DFT results

Calculations on a substitutional Hg impurity at the Cd site (Hg_Cd) in CdSr2O3 (space group #44) (1 out of 5) with AM05 yield a calculated largest spacing between adjacent energy levels near the Fermi level of 1.383 eV and a calculated HOMO-LUMO energy gap ΔEHL of 1.383 eV.

With r2SCAN-L, we obtain for neutral N in an interstitial position (N_i) in Y4AsTe3 (space group #65) (32-atom supercell) an average DOS within approximately ±0.4 eV of the Fermi level of 0.399 states/eV per atom.

Calculations on Pb substituting for In in YInO3 (space group P63cm) (1 in 6) with GGA-PBEsol yield a ΔE_sub of 2.33 eV.

In the lab, undoped PdBaI4O12 (P1) shows a band gap of 1.97 eV (UV-vis diffuse reflectance). Calculations on a neutral O vacancy defect (v_O) (site 9 of 12) in PdBaI4O12 (space group #1) (36-atom supercell) with HSE12s yield a calculated largest spacing between adjacent energy levels near the Fermi level of 3.215 eV and a calculated HOMO-LUMO energy gap ΔEHL of 3.215 eV.

Calculations on Sn2Mg6Sr (space group #123) with DFT-LDA (remark: doubtful) yield an average DOS within approximately ±0.4 eV of the Fermi level of 0.372 states/eV per atom.

Calculations on AlYCO (space group #166) with r2SCAN+D3(BJ) yield a calculated largest spacing between adjacent energy levels near the Fermi level of 0.819 eV and a calculated HOMO-LUMO energy gap ΔEHL of 0.819 eV.

With PBEsol+U, we obtain for neutral Li in an interstitial position (Li_i) in MnCu2SiSe4 (space group #121) (32-atom supercell) (remark: doubtful: the moment doesn't fit the electron count, so bands are partly filled on this k-mesh) a total spin magnetic moment of the cell of 19.11 Bohr magnetons and a largest local magnetic moment (spin contribution) of 4.497 Bohr magnetons.

With HSE06 hybrid DFT, we obtain for Pd3MgSr2Ge4 (space group #21) an average DOS within approximately ±0.4 eV of the Fermi level of 0.390 states/eV per atom.

Calculations on a neutral Al vacancy (next to 6 Al, 2 Co and 6 Ru) in RuCoAl2 (space group Pmm2) (24-atom cell) with GGA-PBEsol yield an average DOS within approximately ±0.4 eV of the Fermi level of 0.815 states/eV per atom.

With mBJ, we obtain for a substitutional Bi impurity at the Ti site (Bi_Ti) in LiNbO3-type TiMgO3 (space group #161) (1 out of 8) a total spin magnetic moment of the cell of 1 Bohr magnetons and a largest local magnetic moment (spin contribution) of 0.167 Bohr magnetons.

With GGA-PBEsol, we obtain for the (110) surface of TiRh5Ga4 (space group P4/mmm) (8.3 Å film) an E_vac − EF of 4.76 eV.

Calculations on a substitutional S impurity at the O site (S_O) (site 5 of 7) in beta-V2BaP4O14 (1 out of 28) with HSE06 hybrid DFT (remark: doubtful) yield a calculated largest spacing between adjacent energy levels near the Fermi level of 2.850 eV.

Calculations on Sc2Se3 (010) (space group #70) (8.0-Å-thick slab) with HSE06 hybrid DFT yield a surface formation energy of 0.44 J/m2.

Calculations on Pd2PtHf (100) (space group #139) (7.9-Å-thick slab) with HSE12s (remark: doubtful: it includes the strain energy of another functional's geometry) yield a surface formation energy of 1.95 J/m2.

With r2SCAN+SOC, we obtain for a nanosheet of H4NI (space group #129) (layer number N = 1) a valence band maximum below the vacuum level of 6.76 eV.

With GGA-PBEsol, we obtain for CrNbTe5 (space group #11) a total magnetic moment per atom of 0.41 μB/atom.

With PET-OMAD-S (machine-learned potential), we obtain for In4NPAs2 (space group Pmm2) a mean atomic volume of 23.8 Å^3/atom.

Calculations on Sr3CaSc2Ag8Ge6 (space group Fmm2) with PET-MAD-S 1.6 (machine-learned potential) yield an isotropic shear modulus μ (Hill approximation) of 25.68 GPa, a Young's modulus E in the Hill approximation of 68.01 GPa, a Γ-point frequency of the computational cell's topmost phonon branch of 213.5 1/cm, an energy of mixing ΔE_mix (reference states: Ca2ScAg4Ge3 and Sr2ScAg4Ge3, both in space group P-4m2) of 2.245 meV per atom, an isotropic Poisson ratio (VRH) of 0.324 and a longitudinal wave speed cL in a polycrystal of 3.937 km/s.

Calculations on RhLaBN (001) (space group #129) (7.5-Å-thick slab) with GGA-PBEsol yield a surface formation energy of 1.05 J/m2.

Calculations on a neutral Sr vacancy defect (v_Sr) in CuAgSrGe2 (space group #119) (25-atom supercell) with optB88-vdW yield an average DOS within approximately ±0.4 eV of the Fermi level of 0.404 states/eV per atom.

With r2SCAN+D3(BJ), we obtain for a substitutional C impurity at the S site (C_S) in alpha-HgS (1 out of 12) a ΔE_sub of 5.90 eV.

Calculations on a substitutional Mg impurity at the Zn site (Mg_Zn) in ZnAgBa4 (space group #123) (1 out of 4) with HSE06 hybrid DFT yield an average DOS within approximately ±0.4 eV of the Fermi level of 0.933 states/eV per atom.

With GGA-PBEsol, we obtain for a substitutional Re impurity at the Ru site (Re_Ru) in double perovskite RuLa2NaO6 (1 out of 4) (remark: not the ground state) a total spin magnetic moment of the cell of 7 Bohr magnetons and a largest local magnetic moment (spin contribution) of 1.393 Bohr magnetons.

Calculations on a substitutional P impurity at the S site (P_S) in Y4SeS2 (space group #166) (1 out of 8) with PET-OMat-S (machine-learned potential) yield a ΔE_sub of 0.55 eV.